compound, space group, case, experimental value, functional, remark, result
LaRu2P2, I4/mmm, "(100) surface plane, 8.1 Å thick film", -, LDA, -, DOS within ~0.2 eV of EF 0.683 states/eV per atom
Al3BP4, Cm, "neutral Al vacancy (site 2 of 3), 32-atom cell", -, PBE, "doubtful: the cell, or its vacuum, may be too small for this result", net μ_spin per cell 0.969 Bohr magnetons; highest spin moment of any atom 0.172 Bohr magnetons
Mg, R-3m, "(0001) surface plane, 13.1 Å thick film", "Mg (hcp, P63/mmc): work function 3.84 eV ((0001) face)", LDA, -, vacuum work function 3.39 eV
Hf4C3N, Pm-3m, "neutral nitrogen antisite on the carbon site, 32-site supercell", -, r2SCAN, -, mean outward NN displacement Δr around the defect 0.016 angstrom; greatest distance moved by any host atom 0.021 angstrom